{"formula": "CaTc₂O₈", "sg": "P3̄m1", "xc": "PET-OMat-S+D3(BJ) (machine-learned potential)", "min. optical phonon freq. at Γ (imag. as negative) [cm-1]": 81.59}
{"formula": "YTlS₂", "sg": "R3̄m", "xc": "DFT (PBEsol)", "theoretical minimum direct band gap [eV]": 2.315}
{"formula": "Xe", "sg": "P6₃/mmc", "case": "at p = 4.5 GPa", "xc": "DFT-LDA", "min. optical phonon freq. at Γ (imag. as negative) [cm-1]": 47.11}
{"formula": "In2TeS", "sg": "R3m", "xc": "PET-MAD-S 1.6 (machine-learned potential)", "G_Hill [GPa]": 19.51, "Young's modulus E in the Hill approximation [GPa]": 50.85, "elastic constant C11 [GPa]": 70.07, "elastic constant C12 [GPa]": 34.39, "elastic constant C13 [GPa]": 27.33, "elastic constant C33 [GPa]": 69.84}
{"formula": "Al₂AsP", "sg": "P4̄m2", "xc": "HSE06 hybrid DFT", "average volume per atom [Å3/atom]": 21.7}
{"formula": "ZnHgSeTe", "sg": "P3m1", "case": "-3% isotropic strain within the (001) plane", "xc": "Stillinger-Weber (force field)", "min. optical phonon freq. at Γ (imag. as negative) [cm-1]": 29.70}
{"formula": "SbInS3", "sg": "R3c", "xc": "MACE-MPA-0 (machine-learned potential)", "min. optical phonon freq. at Γ (imag. as negative) [cm-1]": 36.07}
{"formula": "chalcopyrite MgSiAs₂", "case": "at p = 0.5 GPa", "xc": "B1WC", "theoretical E_gap [eV]": 1.87, "lab value": "MgSiAs2 (I-42d) at ambient pressure: band gap = 1.83 eV"}
{"formula": "Ti₂AlN", "sg": "P6₃/mmc", "xc": "DFT-LDA", "N(E) within ~0.2 eV of EF [states/eV per atom]": 0.452}
{"formula": "NaLi2TaO4", "sg": "C2/m", "xc": "r2SCAN+D3(BJ)-ATM", "electron effective mass m* [m₀]": 1.04}
{"formula": "pyrite-type PtSb2", "sg": "Pa-3", "xc": "DFT (PBEsol)", "N(E) within ~0.4 eV of EF [states/eV per atom]": 0.176}
{"formula": "Cu₂HgSnSe₂Te₂", "sg": "Fmm2", "case": "+1% axial strain along [010] at fixed cross-section", "xc": "SevenNet-0 (machine-learned potential)", "strain energy per atom [meV atom⁻¹]": 0.539, "uniaxial stress (+ tensile, − compressive) [GPa]": 0.596}